First-principles data

CuVF7 (C2/m) | r2SCAN+U | computed minimum vertical gap between the valence and conduction bands 1.52 eV
LiBO2 (P2/c) | r2SCAN+rVV10 | formation enthalpy -2.54 eV/atom; vs experiment: LiBO2 (monoclinic, P21/c): formation enthalpy -1019.2 kJ/mol, or -2.6408 eV/atom (298 K)
GdHg (Pm-3m) | PBE | largest atomic magnetic moment 7.13 μ_B | saturation magnetization 1.62 T | magnitude of the spin polarisation P at the Fermi energy 35 % | E(lowest non-FM order) − E(FM) 14 meV per magnetic atom
LiB2O2N (Cc) | r2SCAN | net magnetic moment μ 0.00 Bohr magnetons per atom
CaMn2O4 (Cmcm) | r2SCAN+U+rVV10 | V/N 10.6 Å³ per atom; vs experiment: CaMn2O4 (Pbcm): volume 10.82 Å³/atom (20 K, diffraction)
K2CuVSe4 (Fddd) | PBE | formation enthalpy -0.90 eV/atom
Ag2Se (R-3) | HSE06 | computed band-gap energy 1.04 eV; vs experiment: Ag2Se (β): band gap 0.07 eV
TmMg5In3 (Amm2) | r2SCAN | crystallographic density D_x 5.01 g/cm3 | N(E_F) 0.374 per eV per atom
Rb2MnBr4 (I4/mmm) | r2SCAN+U | net magnetic moment μ 0.00 Bohr magnetons per atom
Ba2Cu(PO4)2 (C2/m) | r2SCAN | largest atomic magnetic moment 0.68 μ_B | saturation magnetization 0.00 T | E(lowest non-FM order) − E(FM) -15 meV per magnetic atom
α-LiGaO2 (R-3m) | PBE0 | formation enthalpy -2.07 eV/atom
lithium tetrahydridoborate (F-43m) | r2SCAN | net magnetic moment μ 0.00 Bohr magnetons per atom